Computed values

With PBEsol, we obtain for a (0001) film of Co (about 12 Å thick) a N(E) within ~0.2 eV of E_F of 0.850 states/eV per atom, a spin polarization near the Fermi level of -62.86 % and a maximum spin magnetic moment on a single atom of 1.772 μB.

Measurements on MnLaSi (P4/nmm) find an ordered moment of 3.27 μB (powder, for Mn, 1.4 K, neutron diffraction). Calculations on tetragonal MnLaSi [#129] with PBE yield a N(E) within ~0.2 eV of E_F of 0.671 states/eV per atom, a spin polarization near the Fermi level of -62.31 % and a maximum spin magnetic moment on a single atom of 1.923 μB.

With PBE, we obtain for cubic ordered Ta0.5Nb0.5Tc [#225] (remark: doubtful) a N(E) within ~0.2 eV of E_F of 0.325 states/eV per atom.

Calculations on the (110) surface of W6C5 [C2/m] (8.7 Å film) with PBEsol yield a N(E) within ~0.2 eV of E_F of 0.373 states/eV per atom.

With rev-vdW-DF2, we obtain for a film with its surfaces parallel to the (001) planes of Pt2V (approximately 13 Å thick, with Ni on the outermost Pt sites) a N(E) within ~0.2 eV of E_F of 1.289 states/eV per atom, a spin polarization near the Fermi level of 0.74 % and a maximum spin magnetic moment on a single atom of 0.233 μB.

Calculations on the (010) surface of Ta3CN2 [Amm2] (9.0 Å film) with WC yield a N(E) within ~0.2 eV of E_F of 0.520 states/eV per atom.

Calculations on orthorhombic MoTi(100) [#65] (11.1-Å-thick slab) with PBE+rVV10L yield a N(E) within ~0.2 eV of E_F of 1.362 states/eV per atom.

Calculations on trigonal GeSi3C3Sn(11-20) [#156] (5.0-Å-thick slab) with PBE+D3 yield a N(E) within ~0.2 eV of E_F of 0.304 states/eV per atom.

With PBE, we obtain for trigonal CrGeTe2(10-10) [#164] (3.6-Å-thick slab) a N(E) within ~0.2 eV of E_F of 0.526 states/eV per atom, a spin polarization near the Fermi level of 70.75 % and a maximum spin magnetic moment on a single atom of 3.639 μB.

Calculations on tetragonal ordered Zr0.5Ti0.5N(110) [#123] (6.7-Å-thick slab) with PBE yield a N(E) within ~0.2 eV of E_F of 0.440 states/eV per atom.

With PBE, we obtain for tetragonal Zr2HfN3 [#139] a N(E) within ~0.2 eV of E_F of 0.318 states/eV per atom.

With WC, we obtain for trigonal NiPd5(10-10) [#164] (4.8-Å-thick slab) a N(E) within ~0.2 eV of E_F of 1.842 states/eV per atom, a spin polarization near the Fermi level of -34.31 % and a maximum spin magnetic moment on a single atom of 0.957 μB.

Calculations on orthorhombic GeSiC [#44] with PBEsol yield a N(E) within ~0.2 eV of E_F of 0.112 states/eV per atom.

With LDA, we obtain for hexagonal MoVN2(11-20) [#187] (5.7-Å-thick slab) a N(E) within ~0.2 eV of E_F of 0.606 states/eV per atom.

Calculations on Cu3Si [I4/mmm] with PBEsol yield a N(E) within ~0.2 eV of E_F of 0.239 states/eV per atom and an average Fermi velocity of 8.880 10⁵ m/s.

With PBE, we obtain for L12 PtNi3(111) (8.4-Å-thick slab) a N(E) within ~0.2 eV of E_F of 1.701 states/eV per atom, a spin polarization near the Fermi level of -75.03 % and a maximum spin magnetic moment on a single atom of 0.763 μB.

With LDA, we obtain for orthorhombic CoMnSi(010) [#62] (3.5-Å-thick slab) a N(E) within ~0.2 eV of E_F of 0.826 states/eV per atom, a spin polarization near the Fermi level of -0.78 % and a maximum spin magnetic moment on a single atom of 2.647 μB.

With PBE, we obtain for orthorhombic ZrCs2PAs(100) [#71] (10.3-Å-thick slab) a N(E) within ~0.2 eV of E_F of 0.870 states/eV per atom.

With PBEsol, we obtain for hexagonal Ru2B3(10-10) [#194] (7.5-Å-thick slab) a N(E) within ~0.2 eV of E_F of 0.383 states/eV per atom.

With PBE, we obtain for the (11-20) surface of TiCuAl3 [P3m1] (4.2 Å film) a N(E) within ~0.2 eV of E_F of 0.751 states/eV per atom.

Calculations on marcasite iron ditelluride(010) [#58] (15.6-Å-thick slab) with r²SCAN (remark: doubtful) yield a N(E) within ~0.2 eV of E_F of 0.358 states/eV per atom.

Calculations on a free-standing 2D crystal of 3R-niobium diselenide (3-layer stack) with PBEsol yield a N(E) within ~0.2 eV of E_F of 0.843 states/eV per atom.

With WC, we obtain for cubic palladium monosilicide(001) [#198] (4.9-Å-thick slab) a N(E) within ~0.2 eV of E_F of 0.286 states/eV per atom.

With PBE+rVV10L, we obtain for the (11-20) surface of WSiC2 [R3m] (9.3 Å film) a N(E) within ~0.2 eV of E_F of 0.402 states/eV per atom.

Calculations on tetragonal BiGd2O2(101) [#139] (3.7-Å-thick slab) with PBEsol yield a N(E) within ~0.2 eV of E_F of 0.326 states/eV per atom, a spin polarization near the Fermi level of -3.59 % and a maximum spin magnetic moment on a single atom of 6.757 μB.

Calculations on monoclinic Hf4CN3 [#12] with r²SCAN yield a N(E) within ~0.2 eV of E_F of 0.253 states/eV per atom.

With PBEsol, we obtain for a film with its surfaces parallel to the (001) planes of AlPt2Mg (with a thickness of about 10 Å, orientation given in the ordered crystal's own axes) (remark: doubtful) a N(E) within ~0.2 eV of E_F of 0.402 states/eV per atom.

With PBE, we obtain for monoclinic WGeSi [#12] a N(E) within ~0.2 eV of E_F of 0.185 states/eV per atom.

With r²SCAN, we obtain for molybdenum(001) (7.8-Å-thick slab) a N(E) within ~0.2 eV of E_F of 1.308 states/eV per atom.

Calculations on the (10-10) surface of Hf2TiC3 [P-3m1] (5.5 Å film) with r²SCAN yield a N(E) within ~0.2 eV of E_F of 0.447 states/eV per atom.

With r2SCAN+D3(BJ)-ATM, we obtain for orthorhombic Al2Ti(100) [#65] (7.8-Å-thick slab) a N(E) within ~0.2 eV of E_F of 0.659 states/eV per atom.

Calculations on rocksalt titanium carbide(001) (12.9-Å-thick slab) with LDA yield a N(E) within ~0.2 eV of E_F of 0.144 states/eV per atom.